First-principles data

Task: estimate the DFT (r2SCAN) result for Co4Si2BP (P1, no. 1).
Answer: mean atomic volume 9.9 Å3/atom

Task: estimate the r2SCAN+rVV10 result for PuCl5 (C2/c).
Answer: D_calc 4.11 g cm⁻³, decomposition energy (negative if stable) 104 meV atom⁻¹ and atomisation energy per atom 3.43 eV per atom

Task: estimate the hybrid DFT (HSE06) result for Ba6ScAl4IrO15 (Pc, no. 7).
Answer: theoretical Eg (direct) 3.13 eV and theoretical band gap with SOC 2.89 eV

Q: What does DFT (r2SCAN) give for the (016) surface plane of Ni3PdSi4 (P21/m, no. 11) (no spin)?
A: The workfunction is 4.69 eV.

Task: estimate the HSE06+D3 result for Ca2MgSn3Te6 (P-3m1).
Answer: net magnetization 0.00 Bohr magnetons per atom

Task: estimate the DFT (r2SCAN) result for the (103) surface plane of TiTaMo (I4mm, no. 107).
Answer: γ_surf 2.42 J/m²

Task: estimate the DFT (r2SCAN) result for MgThO3 (Pnma, no. 62).
Answer: compression modulus 150 GPa

Q: What does DFT (r2SCAN) give for HgTa2O6 (Pbcn, no. 60)?
A: The D_calc is 9.35 g cm⁻³, the decomposition energy (negative if stable) is 36 meV atom⁻¹ and the atomisation energy per atom is 6.20 eV per atom.

Q: What does hybrid DFT (HSE06) give for Al7Si28BC28N8 (P3m1, no. 156)?
A: The mean atomic volume is 10.2 Å3/atom.

Task: estimate the r2SCAN+rVV10 result for Ba2PdGaSiP (Pmm2, no. 25).
Answer: compression modulus 63 GPa

Task: estimate the hybrid DFT (HSE06) result for Na4Ag2FeCl8 (I4/mmm).
Answer: theoretical band gap 3.15 eV

Q: What does DFT (r2SCAN) give for CaHg2O2 (C2/m, no. 12)?
A: The theoretical band gap is 1.97 eV.

Q: What does r2SCAN+rVV10 give for ordered CaTe0.25S0.75 (P21/m, no. 11)?
A: The compression modulus is 56 GPa.

Task: estimate the r2SCAN+rVV10 result for the (001) surface of Ba2ZrSe4 (I4/mmm) (against: TiO2).
Answer: ionization potential (semilocal DFT) 4.55 eV and E_vac − E_CBM (semilocal DFT) 4.02 eV

Task: estimate the r2SCAN+rVV10 result for Mg2Ga2Te2S3 (P-3m1, no. 164).
Answer: ΔHf -1.03 eV per atom

Q: What does r2SCAN+U give for TaMoO5 (C2/c, no. 15)?
A: The ΔHf is -2.53 eV per atom.

Task: estimate the r2SCAN+rVV10 result for KSi (I41/acd).
Answer: mean atomic volume 29.4 Å3/atom
In experiments on KSi (P-43n), the volume is 31.40 Å³/atom (293 K, diffraction).

Task: estimate the DFT (r2SCAN) result for Fe2PtGa (F-43m, no. 216).
Answer: compression modulus 184 GPa

Task: estimate the DFT (r2SCAN) result for the (110) surface of half-Heusler HfRhAs (F-43m) (remark: on (110), next to As, Hf and Rh).
Answer: kinetic barrier to dissociative adsorption of N2 gas with the r2SCAN meta-GGA 1.50 eV, r2SCAN E_act for N2_ads dissociation 2.31 eV, transition-state energy ETS for dissociative adsorption of N2 (r²SCAN) 1.500 eV and r2SCAN energy of N2 fragments coadsorbed on neighboring sites -0.03 eV

Task: estimate the r2SCAN+rVV10 result for In3Te2 (P-3m1, no. 164) (no spin).
Answer: D_calc 6.26 g cm⁻³, atomisation energy per atom 2.84 eV per atom and DOS(EF) 0.376 per eV per atom

Task: estimate the hybrid DFT (HSE06) result for CaAs2O6 (P-31m, no. 162).
Answer: theoretical band gap 5.78 eV

Q: What does r2SCAN+U give for K3Mn2Si2O8 (P-4, no. 81)?
A: The shear modulus G is 23 GPa and the Young's modulus E is 61 GPa.

Task: estimate the DFT (r2SCAN) result for LuPuO4 (R-3m, no. 166).
Answer: shear modulus G 90 GPa and Young's modulus E 235 GPa

Q: What does r2SCAN+rVV10 give for SnSe2 (Pnma)?
A: The ΔHf is -0.36 eV per atom.
In the lab, SnSe2 (P-3m1) shows a formation enthalpy of -125 kJ/mol (298 K).

Q: What does DFT (r2SCAN) give for Ba6In2O9 (I4/m, no. 87)?
A: The theoretical band gap is 2.98 eV.

Task: estimate the r2SCAN+rVV10 result for SrHg2In (Fm-3m, no. 225).
Answer: ΔHf -0.48 eV per atom

Q: What does DFT (r2SCAN) give for interstitial H in Co5Ni3 (Cmmm)?
A: The binding energy (BE) of one additional H atom is -0.20 eV and the relaxation volume Ω_rel of an interstitial hydrogen atom is 2.0 Å^3.

Q: What does DFT (r2SCAN) give for α-MnTe (P63/mmc)?
A: The ΔHf is -0.56 eV per atom.
As measured, it has a formation enthalpy of -108.7 kJ/mol (298 K).

Q: What does DFT (r2SCAN) give for NaB4P5 (P-4m2)?
A: The D_calc is 2.69 g cm⁻³, the decomposition energy (negative if stable) is 58 meV atom⁻¹ and the atomisation energy per atom is 4.70 eV per atom.

Task: estimate the r2SCAN+rVV10 result for Pt4Br7F9 (P1, no. 1).
Answer: net magnetization 0.00 Bohr magnetons per atom

Task: estimate the DFT (r2SCAN) result for ordered ZrGe0.75Si1.25 (I-4m2, no. 119).
Answer: ΔHf -0.64 eV per atom

Q: What does DFT (r2SCAN) give for Ba3SnGe3Se (Fmm2, no. 42)?
A: The theoretical Eg (direct) is 0.47 eV.